Simulation summary

When Y₃PtAl₃Si₂ in P6̄2m is calculated with PBEsol, the computed electronic band gap is 0.0 eV.
We ran HSE06 on Mg₃Ga₂O₆ in R3m and found that its computed electronic band gap is 4.2 eV.
When unstrained NiO (R-3m) is measured, the band gap is 3.5 eV (4 K, optical reflectivity). When NiO in R-3m (-3% uniaxial strain along [1-100], other dimensions held) is calculated with PBEsol, the computed electronic band gap is 0.7 eV.
We ran r2SCAN+rVV10 on CsClF6 in R-3m (-2% uniaxial strain along [11-20]) and found that its computed electronic band gap is 3.4 eV.
Measurements on TlBiS2 (R-3m) at ambient pressure find a band gap of 0.4 eV. We ran r2SCANh on TlBiS₂ in R3̄m (under 2 GPa) and found that its computed electronic band gap is 0.9 eV.
We ran HSE06 on RbNaZnO2 in I4mm and found that its computed electronic band gap is 3.1 eV.
We ran r2SCAN on YCuAl in P6̄2m and found that its computed electronic band gap is 0.0 eV.
We ran vdW-DF2 on ZnGa₃Y₄ in Imm2 and found that its computed electronic band gap is 0.0 eV.